First-principles data

- orthorhombic BC3V6 (space group Amm2): r2SCAN meta-GGA volume per atom 9.3 Å³ per atom
- rhombohedral lithium metaarsenate (space group R-3c), biaxially strained by +1.5% in the (0001) plane: GGA-PBEsol E_strained − E_unstrained 1.724 meV atom⁻¹, mean in-plane stress σ_∥ (positive = tensile) 2.081 GPa
- β-lithium aluminide (space group Fd-3m), at 2.5 GPa: rSCAN density of states within about 0.2 eV of the Fermi energy 0.134 states/eV per atom
- GeSSe, sheet, both in-plane lattice constants changed by +1%: LAK (remark: doubtful) VBM depth below vacuum 6.56 eV
- tetragonal F6MgRb2Zn (space group P4/mmm): GGA-PBEsol electron effective mass 0.52 m₀
- cubic Mg3Na2Te4 (space group P-43m): WC electron effective mass 0.18 m₀
- rhombohedral CdMg2S4Zn (space group R-3m): GGA-PBEsol electron effective mass 0.28 m₀
- Co4GeSi3 (space group P21), +3.6% uniaxial strain along [010]: DFT-LDA density of states within about 0.4 eV of the Fermi energy 0.551 states/eV per atom
- cubic AlLi3SrTe4 (space group P-43m), biaxially strained by +1% in the (001) plane: HSEsol calculated E_gap 2.08 eV
- orthorhombic zirconium monosilicide (space group Pnma), keeping the TiSi lattice: r2SCAN meta-GGA density of states within about 0.2 eV of the Fermi energy 0.199 states/eV per atom
- hexagonal AlGa2N3 (space group P63mc), [0001]–[11-20] shear strain: +3.38%: GGA-PBEsol total (electronic + ionic) dielectric constant 9.8
- KH2PO3Te (space group Cm), +1.2% uniaxial strain along [010]: HSE06@PBE calculated E_gap 4.07 eV
- tetragonal GeO4Si (space group I41/amd), keeping the HfSiO4 lattice: r2SCAN meta-GGA directionally averaged hole effective mass (harmonic mean) 2.280 m₀
- tetragonal Ge2Ni2Sr (space group I4/mmm), at 6 GPa: AM05 density of states within about 0.2 eV of the Fermi energy 0.655 states/eV per atom
- SnPtS4 (space group C2/m), at 1 GPa: PBE+D3(BJ) unit-cell parameter a 12.23 Å, b 3.608 Å, unit-cell edge length c 6.248 Å, ρ 6.174 g/cm^3, average nearest-neighbour interatomic distance 2.422 Å, average of the 6 shortest interatomic distances from the Sn site 2.560 Å
- tetragonal CdS5Zn4 (space group I-4m2): HSE06 hybrid DFT calculated E_gap 3.07 eV; vs experiment: CdS5Zn4 (alloy, F-43m): band gap 3.25 eV (film, 190 nm, optical absorption)